DFT results

- galena (PbS), (110) slab, 4.2 Å thick layer: DFT (PBE) electron affinity 3.04 eV; vs measured: PbS (Fm-3m): electron affinity 4.6 eV (300 K)
- cubic ordered Mg0.75Cd0.25O (Pm-3m, #221): PBE+D3(BJ) (remark: doubtful: it includes the strain energy of another functional's geometry) energy of formation -2.25 eV/atom
- Fe, film, in (0001) orientation,, thickness t ≈ 10 Å: DFT (PBEsol) (remark: doubtful) work function 5.29 eV
- monoclinic LiAsSe2 (C2/m, #12): r2SCAN meta-GGA computed band gap 0.51 eV; vs measured: LiAsSe2 (Cc): optical gap 1.06 eV (at an unstated temperature)
- Nb2CN (Pmmn), (001) surface, 6.3 Å film: r2SCAN meta-GGA work function 3.24 eV
- YIn3N4 (Pm-3m), C substituting for N (next to 6 In), 25% C: r2SCAN meta-GGA lattice constant a 4.766 Å, mean distance from the doped site to its 6 nearest neighbours 2.383 Å, change in volume per atom 2.132 %
- Zr3STe5 (P3m1), Bi substituting for Te (site 4 of 5), 1 in 20: SevenNet-l3i5 (machine-learned potential) (remark: doubtful: it includes the strain energy of another functional's geometry) substitution energy 1.86 eV
- BN (P-6m2), sheet, 4 layers: DFT-LDA (remark: doubtful) ionization energy 6.22 eV
- MnP-type CoP(100) surface, 5.0 Å thick layer: DFT (PBEsol) surface energy 2.45 J/m2
- monoclinic ScIn2AlO6 (Cm, #8): DFT-LDA computed band gap 2.52 eV
- orthorhombic Hf3VO8 (C222, #21): DFT (PBEsol) density 7.616 g/cm³, mean distance to the nearest neighbour 1.982 Å, lattice constant a 5.527 Å, lattice constant b 10.18 Å, lattice constant c 5.535 Å, mean distance from Hf to its 6 nearest neighbours 2.063 Å
- BaAg2TiS4 (I222): DFT-LDA (remark: doubtful: the gap is so narrow that the bands may be crossed or inverted) computed smallest direct gap 0.063 eV
- rhombohedral ScSbSe2Te (R3m, #160), nanosheet, 2-layer-thick film: MACE-MPA-0+D3(BJ) (machine-learned potential) cleavage energy 0.57 J/m2
- tetragonal Zr2Ga (I4/mcm, #140), neutral Zr_Ga center, supercell size: 24 atoms: DFT (PBEsol) density of states within about 0.4 eV of the Fermi level 0.915 states/eV per atom
- tetragonal LaNi2Si2(100) surface (I4/mmm, #139), 8.2 Å thick layer: r2SCAN meta-GGA work function 3.74 eV
- trigonal Cd2AsCl(11-20) surface (P3m1, #156), 4.4 Å thick layer: revPBE+D3(BJ) (remark: doubtful: it includes the strain energy of another functional's geometry) surface energy 0.40 J/m2
- Pt2Mo-type MoNi2 (Immm, #71): DFT (PBEsol) lattice constant a 2.590 Å, lattice constant b 3.613 Å, lattice constant c 7.616 Å, density 9.938 g/cm³, mean distance to the nearest neighbour 2.519 Å, shortest distance between two atoms 2.519 Å
- cubic SiC2N4 (Pn-3m, #224): DFT (PBE) lattice constant a 6.684 Å
- orthorhombic ordered W0.5Mo0.5O3 (Amm2, #38), nanosheet, 2-layer-thick film: DFT-LDA (remark: doubtful) work function 8.96 eV
- monoclinic AlGaO3 (C2/m), (100) surface, 11.8 Å film: DFT (PBEsol) mean distance to the nearest neighbour 1.810 Å, distance between the film's outermost nuclei 9.857 Å, shortest distance between two atoms 1.761 Å
- rhombohedral YLuZn17 (R3m, #160): DFT-LDA density of states within about 0.4 eV of the Fermi level 0.244 states/eV per atom
- orthorhombic In4P2AsSb (Amm2, #38), neutral In_Sb center, supercell size: 32 atoms: r2SCAN+D4 (remark: doubtful) net spin moment of the cell 0.444 μB, largest spin moment on one atom 0.041 μB
- rhombohedral BiI3 (R-3, #148), nanosheet, 3-layer-thick film: PBE+D3(BJ) cleavage energy 0.21 J/m2
- orthorhombic ScNbB2(100) surface (Pmn2_1, #31), 6.3 Å thick layer: DFT (PBE) surface energy 2.53 J/m2
- cadmoselite (CdSe), (10-10) slab, 11.2 Å thick layer: DFT (PBEsol) electron affinity 4.56 eV; vs measured: CdSe (hexagonal, P63mc): electron affinity 4.95 eV
- monoclinic ordered Ge0.5Si0.5O2 (P2_1/c, #14): DFT (PBE) lattice constant a 5.169 Å, lattice constant b 4.370 Å, lattice constant c 5.169 Å, density 5.143 g/cm³, mean distance to the nearest neighbour 1.796 Å, β of the conventional cell 114.3 °
- FeB-type YNi (Pnma, #62): DFT (PBE) (remark: doubtful: the k-mesh, or the interpolation on it, may be too coarse) density of states within about 0.2 eV of the Fermi level 0.750 states/eV per atom
- monoclinic LaLuO3 (P2_1/m, #11): DFT (PBEsol) volume 14.2 Å³/atom
- CuPt-ordered GaP0.5As0.5(11-20) surface, 6.0 Å thick layer: PET-OMAD-S (machine-learned potential) surface energy 0.77 J/m2
- Ga2InP3 (P3m1), Si substituting for Ga (site 1 of 2), 1 in 8: r2SCAN meta-GGA (remark: doubtful) net spin moment of the cell 0.443 μB, largest spin moment on one atom 0.044 μB
- Heusler TiCo2Sn(110) surface, 6.4 Å thick layer: r2SCAN meta-GGA (remark: doubtful) density of states within about 0.2 eV of the Fermi level 0.558 states/eV per atom, spin polarisation near the Fermi level -5.14 %, largest spin moment on one atom 1.180 μB
- W3SeS5, nanosheet: optB88-vdW energy of formation -0.90 eV/atom